Simulation summary

A (110) slab of RuCuAl2 in P4/mmm, tetragonal (film thickness 4.3 Å) was studied in GGA-PBE, where its E_vac − E_F equals 4.63 eV. Within revPBE, a (11-20) slab of AlTaCSi in R3m, rhombohedral (film thickness 7.6 Å) is found to have an E_vac − E_F of 3.98 eV. A (010) slab of CoTe2 in Pnnm, orthorhombic (film thickness 12.4 Å) was studied in GGA-PBEsol, where its E_vac − E_F equals 4.77 eV. Within r²SCAN, a (110) slab of B19 TiAu (film thickness 3.6 Å) is found to have an E_vac − E_F of 3.96 eV. Within GGA-PBEsol, a (001) slab of CoNiSi2 in P21, monoclinic (film thickness 4.4 Å) is found to have an E_vac − E_F of 4.81 eV. Within r²SCAN, a (111) slab of Cu3Au-type NaPb3 (film thickness 16.8 Å) is found to have an E_vac − E_F of 3.46 eV. Within GGA-PBEsol, the (001) surface of rock-salt TiC in Fm-3m (17.2 Å film) is found to have an E_vac − E_F of 4.60 eV. In experiments on it, the work function is 3.8 eV ((001) face, experiment quoted from Oshima et al.). Hf substituting for Ti in a sheet of TiSe2 (14.3% Hf) was studied in GGA-PBE, where its E_vac − E_F equals 5.33 eV. Within GGA-PBE, a (100) slab of Rb2PtS2 in Immm, orthorhombic (film thickness 7.4 Å) is found to have an E_vac − E_F of 2.90 eV. Within LDA, a two-dimensional crystal of NbSSe in P63mc, hexagonal (thickness of 4 layers) (remark: doubtful) is found to have an E_vac − E_F of 5.91 eV. A (100) slab of Pd2Au3Ag in C2/m, monoclinic (film thickness 11.6 Å) was studied in r²SCAN+rVV10, where its E_vac − E_F equals 5.22 eV. Within SCAN, a (100) slab of NbAs in I41md, tetragonal (film thickness 6.9 Å) is found to have an E_vac − E_F of 4.67 eV. A (100) slab of TiWO4 in P-421m, tetragonal (film thickness 9.6 Å) was studied in GGA-PBE, where its E_vac − E_F equals 5.01 eV. The (100) surface of LaIrSi3 in I4mm (6.4 Å film) was studied in r²SCAN, where its E_vac − E_F equals 4.00 eV. The (001) surface of Ru3Ga4 in C2/m (14.3 Å film) was studied in GGA-PBEsol, where its E_vac − E_F equals 4.34 eV. The (100) surface of TiAl2 in Cmmm (3.9 Å film) was studied in r²SCAN+D3(BJ)-ATM, where its E_vac − E_F equals 4.22 eV.